Task: estimate the PET-OMAD-S (machine-learned potential) result for TlCl (thallium chloride) (No. 225).
Answer: average volume per atom 31.7 Å³/atom
Measurements on TlCl (Pm-3m) find a volume of 29.68 Å³/atom (diffraction).

Task: estimate the DFT-PBEsol result for Co2 Pt1 Si6 (No. 164).
Answer: average volume per atom 13.6 Å³/atom